Simulation summary

According to SevenNet-0 (machine-learned potential), cubic CaAg in Pm-3m, no. 221 has a Voigt–Reuss–Hill shear modulus of 15.52 GPa, a polycrystalline Young's modulus (Hill) of 41.10 GPa, an elastic stiffness coefficient c11 of 55.97 GPa, an elastic stiffness coefficient c12 of 30.46 GPa, an elastic stiffness coefficient c44 of 17.70 GPa and a Poisson's ratio from the Hill-averaged bulk and shear moduli of 0.324.

At the PBEsol level, MnNi4 in I4/m shows a Voigt–Reuss–Hill shear modulus of 97.52 GPa, a polycrystalline Young's modulus (Hill) of 252.1 GPa, an elastic stiffness coefficient c11 of 309.1 GPa, an elastic stiffness coefficient c12 of 130.5 GPa, an elastic stiffness coefficient c13 of 166.1 GPa and an elastic stiffness coefficient c33 of 277.9 GPa. Experimentally, MnNi4 (alloy, Fm-3m) has a Young's modulus of 191 GPa (nanoindentation).